Calculated properties

When Rb$_{2}$Pb$_{2}$S$_{3}$ (space group C2/m, monoclinic) is calculated with r²SCAN+SOC, the volume is 33.4 Å³ per atom.
We ran PBEsol on YCo2B2 (space group Fddd) and found that its volume is 11.7 Å³ per atom. As measured, YCo2B2 (I4/mmm) has a volume of 11.84 Å³/atom (diffraction).
We ran PET-MAD-S 1.6 (machine-learned potential) on Co$_{3}$Si (space group P6$_{3}$/mmc, hexagonal) (+1.2% uniaxial strain parallel to [0001]) and found that its volume is 10.2 Å³ per atom.
When ringwoodite (magnesium orthosilicate) is calculated with r2SCAN, the volume is 9.3 Å³ per atom. When Mg2SiO4 (Fd-3m) is measured, the volume is 9.36 Å³/atom (diffraction).
When V$_{2}$Ni (space group C2/m, monoclinic) is calculated with SG4, the volume is 12.0 Å³ per atom.
When Ruddlesden-Popper Ba2SnO4 (space group I4/mmm) (-1.6% biaxial strain in the (001) plane) is calculated with rigid-ion Morse (force field), the volume is 16.0 Å³ per atom. Experiment gives unstrained Ba2SnO4 (I4/mmm) a volume of 16.17 Å³/atom (diffraction).
We ran HISS+SOC on CuHg$_{2}$GaSe$_{4}$ (space group I$\bar{4}$2m, tetragonal) and found that its volume is 25.0 Å³ per atom.
When Sc$_{2}$InAlN$_{4}$ (space group Pm, monoclinic) is calculated with HSE06, the volume is 13.4 Å³ per atom.
When CaMgBiH (space group P4/nmm, tetragonal) is calculated with r2SCAN, the volume is 22.0 Å³ per atom.
When HgGaAlTe$_{4}$ (space group I$\bar{4}$, tetragonal) is calculated with PET-OMAD-S+D3(BJ) (machine-learned potential), the volume is 29.7 Å³ per atom.
We ran SevenNet-0 (machine-learned potential) on CuAsTe (space group Pmn2$_{1}$, orthorhombic) and found that its volume is 21.2 Å³ per atom.
When BeHgMnSe3 (space group Imm2) is calculated with HSE06 (remark: not the ground state), the volume is 23.8 Å³ per atom.
When LiAg$_{2}$Ge (space group Fm$\bar{3}$m, cubic) is calculated with PET-OMAD-S (machine-learned potential), the volume is 15.6 Å³ per atom. As measured, it has a volume of 15.82 Å³/atom (diffraction).
When Ag$_{5}$Pb (space group R32, rhombohedral) is calculated with AM05, the volume is 18.2 Å³ per atom.
When alpha-BFO (ε$_{biax}$ = +1% in the (10$\bar{1}$0) plane) is calculated with HSE06, the volume is 12.7 Å³ per atom. Measurements on unstrained BiFeO3 (R3c) find a volume of 12.40 Å³/atom (10 K, diffraction).
We ran PBEsol on silicon-III (at a pressure of 1.5 GPa) and found that its volume is 17.7 Å³ per atom. As measured, Si (Ia-3) at ambient pressure has a volume of 18.26 Å³/atom (diffraction).
We ran MACE-MPA-0 (machine-learned potential) on MgHg$_{4}$STe$_{4}$ (space group Imm2, orthorhombic) (-1% uniaxial strain parallel to [001]) and found that its volume is 34.2 Å³ per atom.
We ran PBEsol on Ce$_{2}$Ru$_{2}$Zn (space group Immm, orthorhombic) and found that its volume is 19.0 Å³ per atom.
When Li$_{2}$SrCaAs$_{2}$ (space group P$\bar{3}$m1, trigonal) is calculated with PET-MAD-S 1.6 (machine-learned potential), the volume is 22.2 Å³ per atom.
We ran GAM on Sn$_{2}$SiC (space group Cm, monoclinic) and found that its volume is 22.4 Å³ per atom.
When MnAl$_{5}$ (space group P$\bar{6}$2m, hexagonal) (ε$_{biax}$ = +1% in the (0001) plane) is calculated with LDA, the volume is 13.9 Å³ per atom.
We ran r2SCAN on Be2SSe (space group I-42d) (at 5 GPa) and found that its volume is 15.0 Å³ per atom.
When Ag$_{2}$Na$_{3}$H$_{5}$ (space group C2/m, monoclinic) is calculated with PET-MAD-S 1.6 (machine-learned potential), the volume is 16.2 Å³ per atom.
When HfTi$_{3}$Zr$_{4}$N$_{2}$ (space group Fmmm, orthorhombic) is calculated with HSE06, the volume is 16.8 Å³ per atom.